Calculated properties

MS2 predicts that Cr2TaMoC4 (Pmm2) (-1.5% uniaxial strain along [010]) has a D(E) averaged from about 0.2 eV below to about 0.2 eV above E_F of 0.480 states/eV per atom.
r2SCAN gives the calcium silver germanide Ca4Ag3Ge (#166) (P = 3 GPa) a volumetric strain of -5.874 %.
GFN1-xTB (tight binding) gives B5NPAs3 (#44) a lowest ω_opt(Γ) (< 0 if imaginary) of -228.1 cm-1.
mBEEF predicts that the lithium cobalt nitride LiCoN (#31) has a D(E) averaged from about 0.2 eV below to about 0.2 eV above E_F of 0.456 states/eV per atom.
r2SCAN gives the potassium sodium phosphide K2NaP (#194) a calculated min. direct gap of 0.821 eV.
TASK gives Ba2Zr2N5 (P4/mmm) a D(E) averaged from about 0.2 eV below to about 0.2 eV above E_F of 0.583 states/eV per atom.
MVS predicts that TlBr2I (P63/mmc) has a calculated E_g of 2.3 eV.
PBEsol gives the manganese palladium silicide MnPd5Si (#123) ((001)-plane biaxial strain: +3.6%) a D(E) averaged from about 0.2 eV below to about 0.2 eV above E_F of 0.337 states/eV per atom, a degree of spin polarisation around E_F of 16.48 %, a highest spin magnetic moment among all atomic sites of 3.858 Bohr magnetons, an E_MCA (positive: easy axis, negative: easy plane) of -0.032 meV atom⁻¹, a magnetocrystalline anisotropy energy density (positive for an easy axis) of -0.338 MJ/m³ and an orbital part of the moment on the most strongly magnetic element of 0.013 Bohr magnetons.
HSE06+D3 predicts that S (Cmcm) has a calculated E_g of 2.1 eV. Measurements on S (native sulfur, Fddd) find a band gap of 2.6 eV (approximate).
HSE06+D3 gives BSF (Amm2) a calculated E_g of 3.8 eV.
PBEsol gives Bi4Sb3Se (#6) a formation enthalpy of 0.0 eV/atom.
r2SCAN predicts that Ga3Al4N3As4 (#44) ([010], [001] shear strain component = +2.25%) has a calculated E_g of 0.0 eV.
r²SCAN+D3(BJ) predicts that C6H12N3OP (R3m) (at 2 GPa) has a volume per atom of 7 A^3/atom. As measured, C6H12N3OP (R3m) at ambient pressure has a volume of 7.89 Å³/atom (diffraction).
r²SCAN+D3(BJ) predicts that C14H20CuF12N2O2 (#13) (P = 1.5 GPa) has a lowest ω_opt(Γ) (< 0 if imaginary) of 37.90 cm-1.
r²SCAN+rVV10 gives IrPd2AgO6 (R3) a D(E) averaged from about 0.2 eV below to about 0.2 eV above E_F of 0.561 states/eV per atom.
PBEsol gives the magnesium manganese silicide MgMnSi (#129) ([001] axis strained uniaxially by -1.2%) a volume per atom of 15 A^3/atom.
HSE06 predicts that ZrSeS (#115) has a calculated E_g of 0.8 eV. Experimentally, ZrSeS (P-3m1) has a band gap of 1.46 eV (single crystal, n-type, approximate).
HSE06 gives the molybdenum nitride MoN (#194) ((11-20)-plane biaxial strain: -1%) a D(E) averaged from about 0.2 eV below to about 0.2 eV above E_F of 0.274 states/eV per atom, an E(ε) − E(0) of 5.261 meV atom⁻¹ and an average in-plane stress (tensile positive) of -8.721 GPa.
vdW-DF-C09 predicts that InSbTe3 (#36) (remark: doubtful: it includes the strain energy of another functional's geometry) has a formation enthalpy of -0.2 eV/atom.
PBEsol predicts that the molybdenum germanide Mo5Ge3 (#140) ([110] axis strained uniaxially by -2.25%) has a D(E) averaged from about 0.4 eV below to about 0.4 eV above E_F of 0.683 states/eV per atom, an E(ε) − E(0) of 7.901 meV atom⁻¹ and a σ (uniaxial, tension positive) of -7.620 GPa.
LDA gives C2H6Br2SSe (P21/c) (at 0.5 GPa) a calculated E_g of 2.1 eV.
MACE-MPA-0 (machine-learned potential) predicts that Ni2GaS4 (Fd-3m) has a volume per atom of 17 A^3/atom.
OFR2 gives the beryllium iron silicide BeFe2Si (#225) a formation enthalpy of -0.3 eV/atom.
PBEsol predicts that MnPd4Cu3Ni (Fmm2) (at 4 GPa) has a volume per atom of 13 A^3/atom.
LDA predicts that Na2ScBiSe2S2 (#10) (remark: doubtful: it includes the strain energy of another functional's geometry) has a formation enthalpy of -1.3 eV/atom.
HSE06 gives BaSrCa2Sb2O (#107) a volume per atom of 29 A^3/atom.
vdW-DF predicts that IrCuS4 (Cmmm) has a volume per atom of 20 A^3/atom.
r2SCAN predicts that intermetallic Co3Pt3NiSn (#38) has a density of 14.04 g/cc, a nearest-neighbor distance averaged over all atoms of 2.571 Å, a lattice constant a of 3.684 Å, a lattice parameter b of 7.573 Å, a cell length c of 7.968 Å and an avg. NN distance at the Co site (12 neighbors) of 2.688 Å.
BEEF-vdW gives intermetallic BaCa2Sn4 (#71) a volume per atom of 34 A^3/atom.
GFN1-xTB (tight binding) gives 21R-SiC ([1-100], [11-20] shear strain component = +2.25%) a reciprocal of the direction-averaged inverse hole effective mass of 1.063 mₑ. Measurements on unstrained SiC (α, P63mc) find a hole mass of 1 m_e (weighted average).
HSE06 gives ordered Mg0.4Zn0.6S (#119) a formation enthalpy of -1.2 eV/atom.
optB88-vdW predicts that intermetallic Hf5MoIr4 (#123) has a D(E) averaged from about 0.2 eV below to about 0.2 eV above E_F of 0.616 states/eV per atom.